Calculated properties

Calculations on TaYO4 (P2_1, monoclinic) (+2% equibiaxial strain in (001)) with HSE06@PBE yield a calculated Eg^dir of 5.075 eV. Measurements on unstrained TaYO4 (C2/c) find an optical gap of 5.0 eV (single crystal, absorption edge from Tauc plots of polarized transmittance).

With GGA-PBE, we obtain for rock-salt LaSe (Fm-3m) an average volume per atom of 28.5 A^3/atom. Experiment gives LaSe (Fm-3m) a volume of 27.65 Å³/atom (diffraction).

Calculations on GaLaB2O6 (R3, rhombohedral) with r2SCAN+rVV10 yield a heat of formation of -2.81 eV atom⁻¹.

Calculations on BiCaS2F (P4/nmm, tetragonal) (cell parameters taken from SrBiS2F) with PBE0@PBE (remark: doubtful: the k-points may have missed a band edge, or a crossing of bands) yield a calculated Eg^dir of 1.867 eV.

Calculations on ordered AlP0.75As0.25 (R3m, rhombohedral) with GFN1-xTB (tight binding) (remark: without LO-TO splitting) yield an ω_max(Γ) of 423 1/cm.

With HSE06@PBE, we obtain for ordered GaSe0.5S0.5 (P-6m2, hexagonal) a calculated Eg^dir of 1.818 eV.

With TASK, we obtain for Al2BN3 (P6_3mc, hexagonal) a hole effective mass (harmonic mean over directions) of 0.756 m_e.

Calculations on PbCd2SSe2 (I-4m2, tetragonal) with GGA-PBEsol (remark: doubtful) yield a hole effective mass (harmonic mean over directions) of 1.063 m_e.

Calculations on a nanosheet of MoTaS4 (biaxial in-plane strain ε = -0.8%) with optB86b-vdW yield an electron work function of 6.08 eV.

With GGA-PBEsol, we obtain for ordered CdTe0.25S0.25Se0.5 (P3m1, trigonal) (-1.5% equibiaxial strain in (0001)) a strain component in the direction normal to (0001) of 1.394 %.

With GGA-PBEsol, we obtain for ordered W0.6Mo0.4 (Fmmm, orthorhombic) ((001) plane strained biaxially by -3%, remaining dimensions unchanged) a ⟨dNN⟩ of 2.644 Å, a shortest Mo–X distance (X in the first shell) of 2.644 Å and a distance from molybdenum to the furthest atom in its first coordination sphere of 2.694 Å.

Calculations on ordered In0.5Al0.5P (P-4m2, tetragonal) (uniaxial strain ε = -1% along [110]) with GW (G₀W₀@PBE) yield a calculated band-gap energy of 2.17 eV. As measured, In0.5Al0.5P (alloy, F-43m) has a smallest direct gap of 2.61 eV (film, 6e+17 carriers per cm³, p-type cladding layer in laser structure, photoreflectance).